Computed values

[PET-OMat-S (machine-learned potential)] BaSi2 (barium disilicide) [Pnma], palladium-for-silicon substitution (PdSi) (site 3 of 3), 1 out of 16: substitution energy = 0.5 eV
[HSE06] TaCu3 [P4/mmm], neutral vacancy on the copper sublattice (VCu) (13-fold site), Cu-rich case, periodic cell with 32 atoms (remark: doubtful: it includes the strain energy of another functional's geometry): E_f = 1.2 eV
[TASK] BaPbZr2O6 [Imm2]: directionally averaged hole effective mass (harmonic mean) = 1.328 m_0
[r2SCAN] Nb4NiP [P4/mcc], (1 0 1) slab, 5.8 Å thick film: average nearest-neighbour interatomic distance = 2.498 Å, geometric slab thickness excluding atomic radii = 4.445 Å, shortest interatomic contact = 2.391 Å
[SCAN+rVV10] GaAlAs2 [P3m1], lead-for-gallium substitution (PbGa) (site 1 of 3), 1 out of 12 (remark: doubtful: the moment doesn't fit the electron count, so bands are partly filled on this k-mesh): total magnetization of the cell = 0.776 μB, maximum local spin moment = 0.066 μB
[rVV10] CrGaSe3 [Cmc2_1], 2D slab, 1-layer: calculated energy gap = 0.8 eV
[LDA] GaPSe4 [P-42c], tellurium-for-selenium substitution (TeSe), 1 out of 32 (remark: doubtful: it includes the strain energy of another functional's geometry): substitution energy = 0.4 eV
[HSE06] La6SiGe2Se3 [P-1], phosphorus-for-germanium substitution (PGe), 1 out of 6: calculated E_LUMO − E_HOMO = 0.000 eV
[MS1] SrNi2Si2 [I4/mmm]: density of states within about 0.4 eV of the Fermi energy = 0.571 states/eV per atom
[HSE06] RhCoZnGa [F-43m], neutral gallium-on-rhodium antisite (GaRh), 32-atom cell, chemical potentials of the pure elements (remark: doubtful: it includes the strain energy of another functional's geometry): E_f = 1.8 eV
[PBEsol+SOC] NaCl-type gadolinium phosphide, (0 0 1) slab, 11.3 Å thick film: surface energy = 0.8 J/m2
[PET-OMat-S (machine-learned potential)] Mn3Co2Pt2Ni5 [Pm], silver-for-platinum substitution (AgPt) (next to 4 Co, 4 Mn, 2 Ni and 2 Pt), 1 out of 4: substitution energy = 1.3 eV
[MVS] ScTiIr [P31m], neutral Sc vacancy, 27-atom cell: density of states within about 0.4 eV of the Fermi energy = 0.948 states/eV per atom
[MEAM (force field)] Pd8Cu3 [C2/m]: compression modulus = 185 GPa
[HSE06+D3(BJ)] WSSe [Pm], 2D slab, 2 ML: calculated energy gap = 1.8 eV; vs lab value: WSSe (P3m1): optical gap = 1.9 eV (film, 1 layer, 0 K, photoluminescence)
[HISS] SnI2O6F2 [P2_1], 2D slab, 1-layer: ionization potential (IP) = 8.8 eV